Calculated properties

PtNi (space group R-3m) | PBEsol | density of states within about 0.2 eV of the Fermi level: 1.470 states/eV per atom | mean Fermi velocity: 3.342 10⁵ m/s | spin polarisation near the Fermi level: -64.13 % | largest spin moment on one atom: 0.775 μB [experimental value: Ni0.5Pt0.5 (alloy, Fm-3m): ordered moment = 0.28 μB (for Ni, magnetic diffuse neutron scattering)]
CrB-type YSi (space group Cmcm), +1.2% biaxial strain in the (100) plane | PBE | lattice constant a: 4.247 Å | lattice constant b: 10.69 Å | lattice constant c: 3.883 Å | density: 4.409 g/cm³ | mean distance to the nearest neighbour: 2.744 Å | shortest distance from Si to its first shell of neighbours: 2.528 Å [experimental value: YSi (Cmcm): a = 4.251, b = 10.526, c = 3.826 Å (on the paper's own axes); unstrained YSi (Cmcm): density = 4.515 g/cm³ (X-ray)]
trigonal SnSeTe (space group P-3m1), at the lattice parameters of WSeTe | r2SCAN+D3(BJ) | density of states within about 0.2 eV of the Fermi level: 0.527 states/eV per atom
trigonal VI2 (space group P-3m1) | PBE+D3(BJ) | lattice constant a: 4.046 Å | lattice constant c: 6.494 Å | density: 5.497 g/cm³ | mean distance to the nearest neighbour: 2.813 Å [experimental value: a = 4.058, c = 6.753 Å (CdI2 type), density = 5000 kg/m³, or 5 g/cm³ (hexagonal)]